{"formula": "tetragonal SrLaGaO4", "sg": "I4mm", "case": "+2% strain applied along the [110] axis", "xc": "PBE", "directionally averaged hole effective mass (harmonic mean) [m_0]": 2.318}
{"formula": "monoclinic WMoGeSi3", "sg": "Cm", "case": "+1.5% strain applied along the [100] axis", "xc": "MS2", "DOS within ~0.2 eV of EF [states/eV per atom]": 0.112}
{"formula": "hexagonal V4CP2", "sg": "P-62m", "xc": "PBEsol", "formation energy [eV atom⁻¹]": -0.9}
{"formula": "tetragonal Y2AgGa", "sg": "P4/mmm", "case": "external pressure of 6 GPa", "xc": "PET-OMat-S (machine-learned potential)", "remark": "without LO-TO splitting", "ω_max(Γ) [cm-1]": 168}
{"formula": "rock-salt AgF", "sg": "Fm-3m", "case": "+2.4% strain applied along the [001] axis", "xc": "PET-MAD-S 1.6 (machine-learned potential)", "strain energy Es [meV per atom]": 1.300, "stress along the uniaxial loading direction (positive for tension) [GPa]": 1.076}
{"formula": "Au4PbBi", "sg": "F-43m", "xc": "MACE-MPA-0 (machine-learned potential)", "volume [A^3/atom]": 22}
{"formula": "tetragonal SnSi3", "sg": "P-4m2", "case": "+0.75% strain applied along the [110] axis", "xc": "PBE", "mean transverse strain ε_trans [%]": -0.210}
{"formula": "cubic RbCaHfNbO6", "sg": "F-43m", "xc": "PBEsol", "formation energy [eV atom⁻¹]": -3.0}
{"formula": "ReCoGe2", "sg": "P21", "xc": "PET-OMat-S (machine-learned potential)", "remark": "without LO-TO splitting", "ω_max(Γ) [cm-1]": 293}
{"formula": "monoclinic Zn2SnGeO6", "sg": "C2/m", "case": "+1% strain applied along the [001] axis", "xc": "rigid-ion Morse (force field)", "volume [A^3/atom]": 12}
{"formula": "orthorhombic W2S3Te", "sg": "Pmc21", "case": "uniaxial [100] strain of -3.6%, laterally clamped", "xc": "PBE+D3(BJ)", "mean NN distance [angstrom]": 2.447, "distance from sulfur to the closest atom in its first coordination shell [angstrom]": 2.390, "first-shell S bond distance (max.) [angstrom]": 2.421}
{"formula": "monoclinic PdRhCo4Pt2", "sg": "P2/m", "xc": "r²SCAN", "net magnetization [μB/atom]": 1.2}
{"formula": "wurtzite ZnS", "xc": "TPSS", "directionally averaged hole effective mass (harmonic mean) [m_0]": 0.480, "experiment": "hole mass = 1.4 m_e (along c, top)"}
{"formula": "cubic Co", "sg": "Fm-3m", "xc": "WC", "volume [A^3/atom]": 11, "experiment": "volume = 11.13 Å³/atom (291 K, diffraction)"}
{"formula": "tetragonal Ga2PSb", "sg": "P-4m2", "xc": "MACE-MPA-0+D3(BJ) (machine-learned potential)", "remark": "without LO-TO splitting", "ω_max(Γ) [cm-1]": 335}
{"formula": "trigonal GeSi5C5Sn", "sg": "P3m1", "case": "(0001)-plane biaxial strain: +1%, cell clamped out of plane", "xc": "PBE", "calculated band gap [eV]": 0.0}
{"formula": "Hf4CN3", "sg": "Cmmm", "case": "+0.75% uniaxial strain along [010]", "xc": "PET-OMat-S (machine-learned potential)", "volume [A^3/atom]": 12}
{"formula": "trigonal Ag3Bi2SbSe6", "sg": "P-3m1", "xc": "r²SCAN", "formation energy [eV atom⁻¹]": -0.3}
{"formula": "cubic Ba2SbTaO6", "sg": "Fm-3m", "case": "external pressure of 10 GPa", "xc": "r²SCAN", "volume [A^3/atom]": 15}
{"formula": "Ca3HfCAs2", "sg": "P-6m2", "xc": "PBEsol", "formation energy [eV atom⁻¹]": -0.5}
{"formula": "tetragonal Cu2TlTe2", "sg": "I4/mmm", "xc": "SCAN", "DOS within ~0.2 eV of EF [states/eV per atom]": 0.304}
{"formula": "cubic MoSi", "sg": "P213", "case": "+2.4% (110) biaxial strain", "xc": "PBE", "volume [A^3/atom]": 15}
{"formula": "calcite-type GaBO3", "sg": "R-3c", "case": "+1% biaxial strain in the (10-10) plane", "xc": "r²SCAN", "remark": "doubtful", "directionally averaged hole effective mass (harmonic mean) [m_0]": 1.430}
{"formula": "monoclinic As2Sb2S3Te3", "sg": "Cm", "xc": "PBE+D3(BJ)", "mean distance between the arsenic site and the 6 closest atoms [angstrom]": 2.756}
{"formula": "orthorhombic Sn2BiNbO6", "sg": "Pmm2", "xc": "rVV10", "electron effective mass m* [m_0]": 0.60}
{"formula": "orthorhombic V2H", "sg": "C222", "xc": "r²SCAN", "calculated band gap [eV]": 0.0, "experiment": "VH0.5 (alloy): band gap = 0 eV (a metal, no gap)"}
{"formula": "rock-salt AgCl", "sg": "Fm-3m", "case": "started as P21/m", "xc": "rSCAN", "remark": "doubtful: it includes the strain energy of another functional's geometry", "relative energy (rocksalt phase = 0) [meV per atom]": -0.02}
{"formula": "orthorhombic Pb2ScVO6", "sg": "Amm2", "case": "in the Pb2ScNbO6 lattice", "xc": "PBEsol", "mean NN distance [angstrom]": 1.951, "mean distance between the vanadium site and the 4 closest atoms [angstrom]": 1.771}
{"formula": "Hf2Ta3C5", "sg": "C2/m", "xc": "rVV10", "DOS within ~0.2 eV of EF [states/eV per atom]": 0.265}
{"formula": "SnHgTeSe", "case": "sheet, uniaxial ΔL/L0 = -1.5% along the in-plane direction orthogonal to a shortest lattice vector", "xc": "PBE", "unit-cell parameter a [angstrom]": 5.956, "unit cell dimension b [angstrom]": 5.899, "mean NN distance [angstrom]": 2.918, "thickness between the outermost atoms [angstrom]": 3.734, "distance from selenium to the closest atom in its first coordination shell [angstrom]": 2.718, "first-shell Se bond distance (max.) [angstrom]": 2.999}
{"formula": "Ta2O5", "sg": "Pbam", "xc": "HSE06@PBE", "calculated direct gap Eg,dir [eV]": 4.963, "experiment": "Ta2O5 (Amm2): band gap = 4.0 eV (powder, diffuse reflectance)"}
{"formula": "trigonal Bi2O3", "sg": "P-3m1", "xc": "HSE06", "calculated direct gap Eg,dir [eV]": 2.441, "experiment": "Bi2O3 (β, tetragonal, P-421c): band gap = 2.58 eV"}